Computed values

cubic Mn-Fe-Co-Sn compound MnFeCoSn (space group F-43m, no. 216), at the lattice parameters of MnFeCoGa by GGA-PBEsol → density of states within about 0.2 eV of the Fermi level 0.630 states/eV per atom, mean Fermi velocity 1.785 10⁵ m/s, spin polarisation near the Fermi level 86.37 %, largest spin moment on one atom 2.518 μB
Heusler VMn<sub>2</sub>Al (space group Fm-3m, no. 225) by BLYP (remark: doubtful) → density of states within about 0.2 eV of the Fermi level 0.764 states/eV per atom, mean Fermi velocity 2.069 10⁵ m/s, spin polarisation near the Fermi level -95.32 %, largest spin moment on one atom 1.420 μB [experiment: ordered moment 1.5 μB (for Mn, give or take 0.3, by neutron diffraction)]
trigonal Co<sub>2</sub>Pd<sub>2</sub>SiGe (space group P3m1, no. 156), [0001] axis strained uniaxially by -1.5% by LDA → density of states within about 0.2 eV of the Fermi level 0.664 states/eV per atom
tetragonal Mn-Ag-Cu compound Mn<sub>3</sub>Ag<sub>2</sub>Cu<sub>5</sub> (space group P4/mmm, no. 123), (001) biaxial strain, ε = +0.8% by LDA → density of states within about 0.2 eV of the Fermi level 0.661 states/eV per atom, spin polarisation near the Fermi level -58.46 %, largest spin moment on one atom 3.188 μB
Ga2BiI (space group P-6m2) by rev-vdW-DF2 → density of states within about 0.2 eV of the Fermi level 0.252 states/eV per atom
orthorhombic W-Mo compound WMo (space group Cmmm, no. 65) by GGA-PBEsol → density of states within about 0.2 eV of the Fermi level 0.547 states/eV per atom, mean Fermi velocity 7.765 10⁵ m/s, shear modulus (Hill average) 141.3 GPa, Young's modulus (Hill average) 367.0 GPa, energy relative to the CsCl type structure 5.44 meV/atom, Poisson's ratio (Hill average) 0.299
MoAg (space group Cmmm), -2.4% biaxial strain in the (100) plane, other dimensions held by r²SCAN → density of states within about 0.2 eV of the Fermi level 0.616 states/eV per atom, mean Fermi velocity 6.289 10⁵ m/s, energy relative to the unstrained cell 23.30 meV/atom, mean in-plane stress, positive in tension -10.01 GPa
trigonal Al<sub>3</sub>N<sub>2</sub>P (space group P3m1, no. 156) by r²SCAN → density of states within about 0.2 eV of the Fermi level 0.091 states/eV per atom